PET-OMat-S (machine-learned potential) gives AlCo2Rh (P4/mmm) (remark: without LO-TO splitting) a highest optical phonon frequency at Γ of 329 1/cm.
DFT (LDA) predicts that niobium monosulfide (P-6m2) (remark: without LO-TO splitting) has a highest optical phonon frequency at Γ of 381 1/cm.
PBEsol+DMFT predicts that GeLaNPd (P4/nmm) has a largest long-lived d-shell local moment in the paramagnetic state of 0.024 μB, an instantaneous d-shell moment (maximum over sites) of 0.737 μB and a QP mass enhancement of 1.012.
DFT-PBEsol gives zinc molybdate (P21/c) (under biaxial strain of -1% in the (001) plane) (remark: without LO-TO splitting) a highest optical phonon frequency at Γ of 999 1/cm. In the lab, unstrained ZnMoO4 (P2/c) shows a highest zone-centre phonon of 878 cm⁻¹ (powder, FT-Raman).
PET-MAD-S 1.6 (machine-learned potential) gives N2TiZr3 (Amm2) a ΔE_f of -1.41 eV/atom.
DFT (LDA) gives InMgPdSc (F-43m) a volume of 18.0 Å^3/atom.
PET-OMat-S (machine-learned potential) predicts that Ga2Al4AsSb5 (P3m1) has a bulk modulus B_0 of 50 GPa.
r2SCAN+D4 predicts that LiSTl (P3m1) has a calculated E_g of 1.44 eV.
vdW-DF-C09 predicts that Ir2PtNi (Pmmm) has a volume of 13.5 Å^3/atom.
rev-vdW-DF2 predicts that Al2MgSe4 (P-42m) has a bulk modulus B_0 of 42 GPa.
PET-OMAD-S (machine-learned potential) gives Ge4MnTi7 (C2/m) a lowest Γ-point phonon frequency excluding acoustic modes (imaginary reported as negative) of -27.27 1/cm.
PET-OMAD-S+D3(BJ) (machine-learned potential) predicts that Hf2S3Se3Ti (P1) (4.5 GPa) has a volume of 18.8 Å^3/atom.